First-principles data

Q: What does PBEsol give for stishovite (SiO2) in P42/mnm?
A: The cell volume per atom is 8 Å³ per atom.
Measurements on it find a volume of 7.77 Å³/atom (diffraction).

Q: What does PBEsol give for monoclinic TaW in P2/m, #10?
A: The cell volume per atom is 17 Å³ per atom.

Q: What does PET-OMat-S (machine-learned potential) give for GaAlO3 in R-3?
A: The cell volume per atom is 9 Å³ per atom.

Task: estimate the PBEsol result for monoclinic PtAg2H2 in C2/m, #12.
Answer: cell volume per atom 11 Å³ per atom

Task: estimate the PBE result for In4NPAs2 in Cm.
Answer: cell volume per atom 25 Å³ per atom

Task: estimate the EAM (force field) result for monoclinic CoPd3Ni2 in C2/m, #12.
Answer: cell volume per atom 13 Å³ per atom

Q: What does PET-MAD-S 1.6 (machine-learned potential) give for orthorhombic TaWN2 in Pmc2_1, #26?
A: The cell volume per atom is 10 Å³ per atom.

Q: What does MACE-MPA-0 (machine-learned potential) give for trigonal PbSiGe2 in P3m1, #156?
A: The cell volume per atom is 27 Å³ per atom.

Q: What does PBEsol give for monoclinic In4PAs2Sb in Pm, #6?
A: The cell volume per atom is 29 Å³ per atom.

Task: estimate the PBE result for InGaSb2 in P3m1.
Answer: cell volume per atom 33 Å³ per atom

Q: What does SevenNet-l3i5 (machine-learned potential) give for tetragonal LuNi2B2C in I4/mmm, #139?
A: The cell volume per atom is 11 Å³ per atom.

Q: What does PET-OMAD-S (machine-learned potential) give for orthorhombic perovskite CsPbBr3?
A: The cell volume per atom is 37 Å³ per atom.
When CsPbBr3 (Pnma) is measured, the volume is 39.66 Å³/atom (293 K, diffraction).

Task: estimate the PBE result for Ge.
Answer: cell volume per atom 24 Å³ per atom
When it is measured, the volume is 22.64 Å³/atom (298 K, diffraction).

Q: What does BLYP give for Mg3ZnCd2O6 in Pm?
A: The cell volume per atom is 14 Å³ per atom.

Task: estimate the MACE-MPA-0 (machine-learned potential) result for Hf2SnGeSi2N8 in Pm.
Answer: cell volume per atom 14 Å³ per atom

Q: What does PET-OMat-S (machine-learned potential) give for monoclinic Hf3Zr2 in C2/m, #12?
A: The cell volume per atom is 23 Å³ per atom.